compound; space group; system; theory; result; experimental value
rock-salt NaF; Fm-3m, #225; -; PET-OMAD-S (machine-learned potential); "longitudinal sound velocity v_l (polycrystalline) 5.621 km s⁻¹; polycrystalline transverse sound velocity 3.356 km s⁻¹; Debye temperature from elastic wave velocities 475.9 K"; longitudinal speed of sound = 5.666 km/s (isotropic speed), transverse speed of sound = 3.33 km/s (isotropic speed), Debye temperature = 492 K (NaCl structure, 298 K, from elastic constants)
In; Im-3m, #229; uniaxial strain ε = +2% along [111]; PBEsol; "electronic DOS in a window of about ±0.2 eV centered on the Fermi energy 0.449 states/eV per atom; Fermi velocity averaged over the Fermi surface 15.33 10⁵ m/s; elastic strain energy 0.923 meV/atom; σ (uniaxial, tension positive) 0.166 GPa"; -